r²SCAN predicts that Be2 S1 Se1 in P-4m2 (-0.8% [110] uniaxial strain) has a unit-cell edge length a of 3.541 angstrom, a c lattice constant of 5.029 angstrom, a density of 3.399 g/cc, a ⟨dNN⟩ of 2.153 angstrom, a shortest center-to-vertex distance in the Be coordination polyhedron of 2.133 angstrom and a d_max from Be to its first coordination shell of 2.211 angstrom. r²SCAN+rVV10 predicts that Hf2SnSSe5 in P3m1 has a unit-cell edge length a of 3.754 angstrom, a c lattice constant of 18.55 angstrom, a density of 6.620 g/cc and a ⟨dNN⟩ of 2.654 angstrom. r²SCAN predicts that MgRu2Al3 in P4/mmm has a unit-cell edge length a of 3.074 angstrom, a c lattice constant of 9.347 angstrom, a density of 5.781 g/cc and a ⟨dNN⟩ of 2.595 angstrom. HSE06 predicts that Rb2CdF4 in I4/mmm has a unit-cell edge length a of 4.447 angstrom, a c lattice constant of 14.00 angstrom, a density of 4.312 g/cc and a ⟨dNN⟩ of 2.369 angstrom. In the lab, Rb2CdF4 (I4/mmm) shows a = 4.414, c = 13.98 Å (K2NiF4 type). r²SCAN gives Ca1 F1 H1 O1 in R3m (+1.6% (0001) biaxial strain) a unit-cell edge length a of 3.633 angstrom, a c lattice constant of 14.68 angstrom, a density of 2.259 g/cc, a ⟨dNN⟩ of 1.528 angstrom, a shortest center-to-vertex distance in the H coordination polyhedron of 0.969 angstrom and a d_max from H to its first coordination shell of 0.969 angstrom. r²SCAN gives Al3 Cu1 Ti1 in P3m1 a unit-cell edge length a of 4.167 angstrom, a c lattice constant of 5.454 angstrom, a density of 3.896 g/cc and a ⟨dNN⟩ of 2.571 angstrom. r²SCAN gives Cu3 Mg2 S4 Te1 in R3m (+3% [0001] uniaxial strain) a unit-cell edge length a of 3.808 angstrom, a c lattice constant of 50.66 angstrom, a density of 3.876 g/cc, a ⟨dNN⟩ of 2.356 angstrom, a shortest center-to-vertex distance in the Te coordination polyhedron of 2.757 angstrom and a d_max from Te to its first coordination shell of 2.976 angstrom. r²SCAN predicts that C1 Mg1 N2 in R-3m (pressurized to 12 GPa) has a unit-cell edge length a of 3.114 angstrom, a c lattice constant of 13.98 angstrom, a density of 2.728 g/cc, a ⟨dNN⟩ of 1.441 angstrom, a shortest center-to-vertex distance in the N coordination polyhedron of 1.217 angstrom and a d_max from N to its first coordination shell of 1.217 angstrom. As measured, C1 Mg1 N2 (R-3m) at ambient pressure has a = 3.273, c = 14.128 Å (powder X-ray diffraction). r²SCAN gives YZnGa in P63mc (at 12 GPa) a unit-cell edge length a of 4.242 angstrom, a c lattice constant of 6.827 angstrom, a density of 6.992 g/cc, a ⟨dNN⟩ of 2.612 angstrom, a shortest center-to-vertex distance in the Y coordination polyhedron of 2.849 angstrom and a d_max from Y to its first coordination shell of 3.413 angstrom. r²SCAN predicts that Al2 Co3 Mo3 in R32 has a unit-cell edge length a of 6.957 angstrom, a c lattice constant of 7.577 angstrom, a density of 8.134 g/cc, a ⟨dNN⟩ of 2.428 angstrom, a shortest center-to-vertex distance in the Al coordination polyhedron of 2.561 angstrom and a d_max from Al to its first coordination shell of 3.026 angstrom. HSE06 predicts that Be1 Br1 Cl3 Cu2 in Cm has a unit-cell edge length a of 7.845 angstrom, a b lattice parameter of 7.978 angstrom, a c lattice constant of 6.213 angstrom, a density of 3.466 g/cc, a ⟨dNN⟩ of 2.145 angstrom and a conventional unit cell angle β of 127.4 °. HSE06 predicts that F1 Na3 Te1 in Pm-3m has a unit-cell edge length a of 4.686 angstrom, a density of 3.478 g/cc, a ⟨dNN⟩ of 2.537 angstrom, a shortest center-to-vertex distance in the Te coordination polyhedron of 3.314 angstrom and a d_max from Te to its first coordination shell of 3.314 angstrom. In experiments on F1 Na3 Te1 (Pm-3m), a = 4.703 Å (powder, X-ray diffraction). r²SCAN+D3(BJ) gives S2 Se2 Ti1 Zr1 in P-3m1 (pressurized to 6 GPa) a unit-cell edge length a of 3.516 angstrom, a c lattice constant of 11.13 angstrom, a density of 5.032 g/cc, a ⟨dNN⟩ of 2.521 angstrom and a mean Zr-site bond distance (CN = 6) of 2.520 angstrom. r²SCAN predicts that Ag2 Rh3 Sb1 in P-3m1 (-1.2% (0001) biaxial strain) has a unit-cell edge length a of 4.415 angstrom, a c lattice constant of 5.531 angstrom, a density of 11.49 g/cc, a ⟨dNN⟩ of 2.670 angstrom, a shortest center-to-vertex distance in the Ag coordination polyhedron of 2.668 angstrom and a d_max from Ag to its first coordination shell of 3.226 angstrom. HSE06 predicts that Mg3 Mn3 Se4 Te2 in P3m1 (+2% (0001) biaxial strain) (remark: not the ground state) has a unit-cell edge length a of 4.402 angstrom, a c lattice constant of 20.85 angstrom, a density of 3.837 g/cc, a ⟨dNN⟩ of 2.612 angstrom, a shortest center-to-vertex distance in the Se coordination polyhedron of 2.561 angstrom and a d_max from Se to its first coordination shell of 2.646 angstrom. HSE06 gives Ge1 La1 N1 O2 in Imma a unit-cell edge length a of 5.470 angstrom, a b lattice parameter of 7.526 angstrom, a c lattice constant of 5.560 angstrom, a density of 7.473 g/cc and a ⟨dNN⟩ of 2.036 angstrom. r²SCAN gives Au3 Cu1 in I4/mmm a unit-cell edge length a of 4.002 angstrom, a c lattice constant of 8.067 angstrom, a density of 16.82 g/cc and a ⟨dNN⟩ of 2.830 angstrom. r²SCAN predicts that Al1 Si1 Ta4 in I422 has a unit-cell edge length a of 6.252 angstrom, a c lattice constant of 5.069 angstrom, a density of 13.05 g/cc and a ⟨dNN⟩ of 2.624 angstrom. HSE06 predicts that YMoN3 in Pmc21 has a unit-cell edge length a of 3.524 angstrom, a b lattice parameter of 5.932 angstrom, a c lattice constant of 6.157 angstrom, a density of 5.854 g/cc and a ⟨dNN⟩ of 1.918 angstrom. r²SCAN predicts that antifluorite Na2Se has a unit-cell edge length a of 6.763 angstrom, a density of 2.683 g/cc, a ⟨dNN⟩ of 2.928 angstrom and a Se–neighbour distance averaged over the 8 closest atoms of 2.928 angstrom. As measured, it has a = 6.823 Å (antifluorite) and a density of 2.625 g/cm³ (283 K). r²SCAN gives Mg3 Zr2 in R-3m (+3% (0001) biaxial strain) a unit-cell edge length a of 3.323 angstrom, a c lattice constant of 38.43 angstrom, a density of 3.461 g/cc, a ⟨dNN⟩ of 3.158 angstrom, a shortest center-to-vertex distance in the Mg coordination polyhedron of 3.210 angstrom and a d_max from Mg to its first coordination shell of 3.323 angstrom. r²SCAN gives Cl3 In1 Mg1 in Pm-3m a unit-cell edge length a of 4.973 angstrom, a density of 3.314 g/cc, a ⟨dNN⟩ of 2.692 angstrom and a Cl–neighbour distance averaged over the 2 closest atoms of 2.487 angstrom. PBEsol gives B1 Ge2 Ru2 Sr1 in P4/mmm a unit-cell edge length a of 4.155 angstrom, a c lattice constant of 5.625 angstrom, a density of 7.624 g/cc and a ⟨dNN⟩ of 2.363 angstrom. r²SCAN predicts that Ba2 Ga1 Nb1 O6 in Fm-3m (+1.5% (111) biaxial strain) has a unit-cell edge length a of 8.124 angstrom, a density of 6.609 g/cc, a ⟨dNN⟩ of 2.184 angstrom, a shortest center-to-vertex distance in the Nb coordination polyhedron of 2.013 angstrom, a d_max from Nb to its first coordination shell of 2.013 angstrom and a perpendicular strain ε⊥ along the (111) normal of -0.790 %.